Computed values

* Ga1 Hf4 Mg1 N2 (P-6m2): DFT-r2SCAN density of states within about 0.2 eV of the Fermi level 0.401 states/eV per atom
* Ir1 Ni3 Pt4 (I4/mmm): DFT-PBEsol density 17.86 g/cm³, mean distance to the nearest neighbour 2.656 Å, lattice constant a 5.350 Å, lattice constant c 7.460 Å, mean distance from the Ir site to its 12 nearest neighbours 2.663 Å
* Be2 Se2 Te1 Zn1 (I-4m2): evGW0@r²SCAN calculated smallest direct gap 3.570 eV
* CsCl-type LaSb (Pm-3m): DFT-PBEsol formation energy -1.0 eV per atom; vs experimental value: LaSb (Fm-3m): formation enthalpy = -1.353 eV/atom (300 K, direct-reaction isoperibol calorimetry)
* Ag2SnBiTe4 (Imma), Imma order with 62% unlike pairs: PET-MAD-S 1.6 (machine-learned potential) volume 29 Å³ per atom
* In2TiF6 (C2/m): PET-OMat-S (machine-learned potential) (remark: without LO-TO splitting) highest zone-center phonon 559 cm⁻¹
* C1 Si1 Ti1 V1 (P-3m1), -2.4% axial strain in the [0001] direction: DFT (LDA) density of states within about 0.2 eV of the Fermi level 0.449 states/eV per atom
* Cs4RbAgO2Se (P4/mmm): SOGGA11 volume 46 Å³ per atom
* ordered CdSe0.8Te0.2 (Immm): DFT-PBEsol formation energy -0.4 eV per atom
* La2 Nb2 O9 Sr1 (I4/mmm): MACE-MPA-0 (machine-learned potential) formation energy -3.2 eV per atom
* Co8 Nb1 W1 (P4/m): DFT-PBEsol reflectance at 589 nm 61.57 %, refractive index at 589 nm 4.129, extinction coefficient at 589 nm 4.083, refractive index at 193 nm 0.924, extinction coefficient at 193 nm 2.267
* Cr1 N4 Nb2 Ti1 (Imma): DFT-r2SCAN magnetic moment 0.3 μB per atom
* Fe1 Mo4 W5 (P4/mmm), at the lattice parameters of Nb5Mo4Fe: DFT-PBEsol calculated band gap 0.0 eV
* Ag3 Au1 O8 Zn2 (P-1): DFT-r2SCAN electron effective mass 1.00 electron masses
* Cr4CP3 (C2), at 12 GPa: DFT-r2SCAN longest distance from Cr to its first shell of neighbours 2.403 Å, change in volume -6.715 %
* Ba2 Bi1 Nb1 O6 (P-1): DFT-r2SCAN calculated smallest direct gap 2.381 eV; vs experimental value: Ba2 Bi1 Nb1 O6 (double perovskite, R-3): smallest direct gap = 3.24 eV (film, UV-vis transmission and reflection)